First-principles data

At the PBEsol level, BeMg2Zn2Te5 (space group R3m) (uniaxial strain ∥ [1-100]: +2.4%) shows a calculated band gap of 1.48 eV.

At the LAK level, cubic antiperovskite Mg3NSb (+0.8% biaxial strain parallel to (001)) shows an energy relative to the unstrained cell of 1.052 meV/atom and a mean in-plane stress, positive in tension of 1.343 GPa.

At the r2SCAN level, Cs4Ca4SbPAs2 (space group I4mm) shows a mean electron mass of 0.55 m_e.

According to PBEsol, hexagonal La2O3 (space group P-3m1) (+1.5% uniaxial strain along [1-100]) has a calculated smallest direct gap of 3.867 eV. Experiment gives La2O3 (C-form, Ia-3) an optical gap of 5.6 eV (film, onset of strong absorption, UV absorption edge).

At the PBEsol level, TiMo3CN3 (space group P3m1) shows a shear modulus (Hill average) of 247.9 GPa, a Young's modulus (Hill average) of 602.7 GPa, an elastic constant C11 of 632.4 GPa, an elastic constant C12 of 183.1 GPa, an elastic constant C13 of 187.4 GPa and an elastic constant C33 of 821.7 GPa.

According to r2SCAN, MgCdSn2Sb4 (space group I-4) has a mean electron mass of 0.03 m_e.

According to PBEsol, TaNb3P4O4 (space group Cm) has a density of states within about 0.4 eV of the Fermi level of 0.364 states/eV per atom.

At the HSE06 level, Mg2Zn3CdS2Se4 (space group P1) (ε_biax = -4.5% in the (100) plane, all other strains zero) shows a calculated smallest direct gap of 3.048 eV, an energy relative to the unstrained cell of 44.98 meV/atom and a mean in-plane stress, positive in tension of -7.304 GPa.

According to vdW-DF3-opt1, Ti3Cu4Ga2 (space group P-62m) has a volume of 13.9 Å³/atom.

According to vdW-DF2, Rb2AsOF5 (space group I4mm) (+0.5% biaxial strain parallel to (110)) has an energy relative to the unstrained cell of -0.041 meV/atom and a mean in-plane stress, positive in tension of 0.138 GPa.

At the PBEsol level, Ba2InAl3 (space group Cm) shows a density of 4.768 g/cm³, a mean distance to the nearest neighbour of 2.989 Å, a lattice constant a of 11.45 Å, a lattice constant b of 4.973 Å, a lattice constant c of 7.879 Å and a β of the conventional cell of 133.1 °.

According to HSE06, In4NAs2P (space group R3m) has a volume of 24.3 Å³/atom.

According to BEEF-vdW, BaPd3Ga2 (space group P6/mmm) has a density of states within about 0.2 eV of the Fermi level of 0.302 states/eV per atom.

According to LDA, KRbZrClI3Br2 (space group P1) (remark: doubtful) has a hole mass (harmonic mean over directions) of 1.181 m_e.

According to PET-MAD-S 1.6 (machine-learned potential), TaRhPdAg (space group Pmmm) has a shear modulus (Hill average) of 60.18 GPa, a Young's modulus (Hill average) of 162.2 GPa, a Poisson's ratio (Hill average) of 0.347, a longitudinal speed of sound in a polycrystal of 4.409 km/s, a transverse speed of sound in a polycrystal of 2.133 km/s and an elastic Debye temperature of 285.4 K.

According to LDA, rhombohedral BaTiO3 (space group R3m) (at a pressure of 16 GPa) has a volume of 11.4 Å³/atom. In the lab, BaTiO3 (R3m) at ambient pressure shows a volume of 12.85 Å³/atom (diffraction).